formula  space group  system  theory  remark  result  experiment
zinc monoxide  P6_3/mmc, #194  -  r²SCAN+rVV10  doubtful: it includes the strain energy of another functional's geometry  energy difference ΔE with respect to the wurtzite phase 306.2 meV per atom  -
cubic aluminium arsenide  -  -  LAK  -  energy difference ΔE with respect to the wurtzite phase -10.11 meV per atom  -
zinc-blende Si0.5Ge0.5  F-43m, #216  -  LAK  doubtful: it includes the strain energy of another functional's geometry  energy difference ΔE with respect to the wurtzite phase -18.12 meV per atom  -
cadmium(II) selenide  P6_3/mmc, #194  -  PET-MAD-S 1.6 (machine-learned potential)  -  energy difference ΔE with respect to the wurtzite phase 123.5 meV per atom  -
copper monochloride  Fm-3m, #225  -  PBEsol  -  energy difference ΔE with respect to the wurtzite phase 151.8 meV per atom  -
rock-salt niobium(III) nitride  -  -  PET-OMAD-S (machine-learned potential)  -  energy difference ΔE with respect to the wurtzite phase -303.7 meV per atom  -
gallium mononitride  P6_3/mmc, #194  -  PBEsol  -  energy difference ΔE with respect to the wurtzite phase 481.6 meV per atom  -
aluminium nitride  P-6m2, #187  -  PBE  -  energy difference ΔE with respect to the wurtzite phase 814.8 meV per atom  -
zinc-blende ZnTe  -  -  WC  -  energy difference ΔE with respect to the wurtzite phase -6.14 meV per atom  -
rock-salt cadmium(II) sulfide  -  -  WC  doubtful: it includes the strain energy of another functional's geometry  energy difference ΔE with respect to the wurtzite phase 77.19 meV per atom  -
B1 indium monoarsenide  -  -  PBEsol  doubtful: it includes the strain energy of another functional's geometry  energy difference ΔE with respect to the wurtzite phase 120.7 meV per atom  -
zinc-blende boron monophosphide  F-43m, #216  -  PBE  doubtful: it includes the strain energy of another functional's geometry  energy difference ΔE with respect to the wurtzite phase -11.10 meV per atom  -
wurtzite mercury(II) telluride  -  started as Cmc21  r²SCAN+rVV10  -  energy difference ΔE with respect to the wurtzite phase 0.00 meV per atom  -
boron nitride  P6_3/mmc, #194  -  non-SCC DFTB (tight binding)  -  energy difference ΔE with respect to the wurtzite phase 2066 meV per atom  -
zinc-blende indium mononitride  -  -  LDA  -  energy difference ΔE with respect to the wurtzite phase 10.91 meV per atom; G_Hill 55.34 GPa; VRH-averaged elastic modulus E 147.2 GPa; Poisson's ratio νH in the Hill approximation 0.330; Vickers hardness (empirical model) 8.357 GPa; longitudinal sound velocity vl (polycrystalline) 5.583 km/s  InN (P63mc): nanoindentation hardness = 8.8 GPa (295 K, nanoindentation on the basal faces)
GaP  P-6m2  -  SevenNet-l3i5 (machine-learned potential)  -  energy difference ΔE with respect to the wurtzite phase 531.7 meV per atom  -
manganese mononitride  P6_3/mmc, #194  -  SevenNet-0 (machine-learned potential)  not the ground state  energy difference ΔE with respect to the wurtzite phase 1.85 meV per atom  -